Task: estimate the PET-OMat-S (machine-learned potential) result for Tl3AsS3 (R3m, #160) ((11-20) plane strained biaxially by -2%).
Answer: atomic volume 28.7 Å3/atom
Experimentally, unstrained Tl3AsS3 (R3m) has a volume of 26.41 Å³/atom (diffraction).

Task: estimate the DFT (r2SCAN) result for 2H-CuGaO2 (P63/mmc) (+2% biaxial strain in the (0001) plane, other dimensions held).
Answer: calculated Eg 1.15 eV
Measurements on unstrained CuGaO2 (delafossite) find an optical gap of 3.6 eV (direct absorption edge).

Task: estimate the DFT-PBEsol result for CdZn3O4 (Cm) (+1% uniaxial strain along [100]).
Answer: calculated min. direct gap 0.230 eV
Measurements on CdZn3O4 (alloy, P63mc) find a band gap of 2.46 eV (film, near-band-edge luminescence).

Q: What does GFN1-xTB (tight binding) give for WMo3S5Se3 (Cm, #8) ((100) plane strained biaxially by +0.8%)?
A: The electron effective mass is 0.90 mₑ.

Task: estimate the MACE-MPA-0 (machine-learned potential) result for Co3NiFe4 (Im-3m) (-1.5% uniaxial strain along [001]).
Answer: atomic volume 11.6 Å3/atom

Task: estimate the DFT-PBEsol result for LaAgO2 (R-3m, #166) (remark: without LO-TO splitting).
Answer: highest phonon wavenumber at q = 0 (without LO–TO splitting) 580 cm-1

Task: estimate the DFT (LDA) result for InAl2Sb3 (P3m1, #156).
Answer: atomic volume 30.1 Å3/atom

Task: estimate the DFT-PBEsol result for Tl2BiSbSe4 (C2/m, #12) ((010) plane strained biaxially by -2%).
Answer: atomic volume 27.4 Å3/atom

Q: What does PET-OMat-S (machine-learned potential) give for La2ScTiO6 (P4/mmm, #123) (at 2 GPa)?
A: The atomic volume is 12.8 Å3/atom.

Q: What does DFT (r2SCAN) give for rock-salt TaC (Fm-3m)?
A: The mean density of states in a window of roughly ±0.2 eV centred on EF is 0.305 states/eV per atom and the mean carrier speed at the Fermi energy is 9.943 10⁵ m/s.

Q: What does DFT-PBEsol give for In2GaAlS6 (R3)?
A: The atomic volume is 19.7 Å3/atom.

Q: What does DFT-PBEsol give for Fe3Co4Pt (Cmmm, #65) (uniaxial strain ∥ [001]: +1.2%)?
A: The first-shell Pt bond distance (max.) is 2.711 angstrom and the mean transverse normal strain is -0.454 %.